DFT results

Interstitial F in TiSi2 (space group Cmcm) (under 1 bar of F2, if no compound forms) was studied in r2SCAN+rVV10 on rescaled r2SCAN geometries (remark: not checked against measurements), where its log₁₀ ceq (dissolved F atoms per host atom, T = 100 °C) equals -9.0, its log₁₀ ceq (dissolved F atoms per host atom, T = 400 °C) equals -6.9 and its log₁₀ ceq (dissolved F atoms per host atom, T = 800 °C) equals -5.8.
Adsorbed F* on the (0001) facet of hexagonal Ru (space group P6_3/mmc, No. 194) (one F atom for each 8.1 Å of step, attached to 2 Ru on the edge of the square-microfaceted close-packed A step, on a non-reconstructed (01-19) vicinal face whose terraces average 10.5 Å across and are bounded alternately by A and B steps) was studied in DFT (PBEsol) (remark: not checked against measurements), where its energy relative to the most stable terrace site equals -0.54 eV.
CHCCHCHCCH on W(110) was studied in detailed balance with unit sticking on optB88-vdW//rev-vdW-DF2 (remark: the same calculation in rev-vdW-DF2 missed its lab check on binding energies), where its log10 of the thermal desorption rate constant k_des in s⁻¹ at 200 °C equals -66.7, its log10 of the thermal desorption rate constant k_des in s⁻¹ at 300 °C equals -51.4 and its log10 of the thermal desorption rate constant k_des in s⁻¹ at 400 °C equals -40.7.
Co in solid solution in hexagonal TaSi2 (space group P6_222, No. 180) (rich conditions defined by equilibrium with the elemental solids or by vacancy formation energies falling to zero, other intermetallic or compound phases disregarded) was studied in PBEsol on r2SCAN geometries (remark: the same calculation in r2SCAN missed its lab check), where its equilibrium activation energy Q for diffusion via Si vacancies in the Ta-rich limit, measured from its lowest-energy site equals 2.46 eV and its equilibrium activation energy Q for diffusion via Si vacancies in the Si-rich limit, measured from its lowest-energy site equals 4.25 eV.
A Ga atom (neighbours O at 1.83, 1.84, 1.85 and 1.88 Å; nearest metal Ga at 3.06 Å; 2.33 Å from the defect) at interstitial H (charge +1; as a hydroxyl; nearest metals Ga at 2.3 Å, In at 2.8 Å, In at 2.9 Å, In at 3.2 Å and In at 3.3 Å) in reduced-density amorphous InGaZnO4 (ρ = 5.53 g cm⁻³) was studied in DFT (r2SCAN) (remark: such values missed their lab check; a learned potential made the glass), where its ⁷¹Ga quadrupolar coupling constant C_Q equals 8.9 MHz and its asymmetry parameter of the nuclear quadrupole interaction equals 0.39.
Within ωB97X-D3(BJ), gaseous AsH(NH2)⁻ (singlet, anion of: amidohydridoarsenic) is found to have a zero point energy (ZPE) of 0.873 eV, a lowest harmonic frequency of 380 cm-1 and a highest normal-mode frequency (harmonic) of 3601 cm-1.
One Ar atom in a-SiCN:H with 39 at.% H (modeled as Si36N22C28H54) was studied in r2SCAN+rVV10 (remark: not checked against measurements; the glass is a bond-switching model), where its binding energy at the deepest site in the host (free gas as zero, negative if bound, median across 5 cells) equals -0.24 eV and its E_sol + ΔZPE (lowest-energy site, free-gas reference, negative if bound, median of 5 cells) equals -0.23 eV.
Within transition-state theory with Eckart tunneling on CCSD(T)//ωB97X-D3(BJ), the gas-phase oxidative addition RhCp + NH3 → RhH(NH2)Cp (remark: the same calculation in ωB97M-V missed its lab check on rates; needs a change of spin, so may be far slower; may be far slower at low pressure; its basis overbinds saddles with such heavy atoms, so the barrier is probably too low) is found to have a log₁₀ k∞ at 100 °C (triplet PES, k∞ in cm³ molec⁻¹ s⁻¹) of -13.1, a log₁₀ k∞ at 200 °C (triplet PES, k∞ in cm³ molec⁻¹ s⁻¹) of -13.0, a log₁₀ k∞ at 300 °C (triplet PES, k∞ in cm³ molec⁻¹ s⁻¹) of -12.8 and a log₁₀ k∞ at 400 °C (triplet PES, k∞ in cm³ molec⁻¹ s⁻¹) of -12.7.
Within DFT (PBEsol), L12 ScGa3 (space group Pm-3m) is found to have a lattice parameter along the a axis of 4.048 Å. As measured, ScGa3 (Pm-3m) has a = 4.095 Å (diffraction).
Within DFT (r2SCAN), the Si primary knock-on atom (PKA) in hexagonal SiC (space group P6_3mc, No. 186) (single 51.4 eV recoil event, 4H structure, one of the nonequivalent lattice sites, 4-fold coordinated by C, 192-atom simulation cell, T = 0 K, initial velocity along [0.83 -1 0.17 -0.06] at 51° to a nearest-neighbor direction, aimed 0.6 Å wide of the C atom 3.6 Å ahead) (remark: not checked against measurements) is found to have a stored energy of the relaxed damage of 10.58 eV.
The reaction Si-O + H2O → Si-OH + H-O of one molecule with one Si-O bond in BPSG with an atomic ratio B:P:Si = 3:2:14 (modeled as Si28B6P4O75) (site selected as typical, Si–O distance 1.64 Å, first shell of 4 O for the attacked Si and 2 Si for the leaving O, Si–O–Si = 128°) was studied in PBE0-D3(BJ) on r2SCAN+rVV10 geometries (remark: not checked against measurements; the glass is a bond-switching model), where its energy of the pre-reaction complex relative to the gas-phase molecule and the bare glass equals -0.43 eV.
Within r2SCAN+rVV10, the reaction MoCp2H2 → MoH(C5H5)2* + H* (MoCp2H2 = bis(cyclopentadienyl)dihydridomolybdenum) on m-ZrO2(-111) hydroxylated with 4.5 bridging OH nm⁻² (1.33 nm² supercell) (remark: not checked against measurements) is found to have an E(adsorbed products) − E(separated reactants), with the surface annealed of -0.10 eV.